{"formula": "hexagonal AcAlGe", "sg": "P-6m2", "xc": "r2SCAN", "volume [Å³/atom]": 25.8}
{"formula": "scheelite thorium orthogermanate", "xc": "r2SCAN", "volume [Å³/atom]": 12.8, "experiment": "ThGeO4 (I41/amd): volume 14.24 Å³/atom (diffraction)"}
{"formula": "triclinic YHfSbO6", "sg": "P-1", "xc": "PBEsol", "net magnetic moment [μB/atom]": 0.00}
{"formula": "Lu2NiSn6", "sg": "Cmmm", "xc": "PBE", "formation energy [eV/atom]": -0.38}